Li2Yb5O4(BO3)3 (P21/m): theory against experiment

Volume
- measured: 11.65 Å³/atom (diffraction)
- calculated, r²SCAN: 11.61 Å³/atom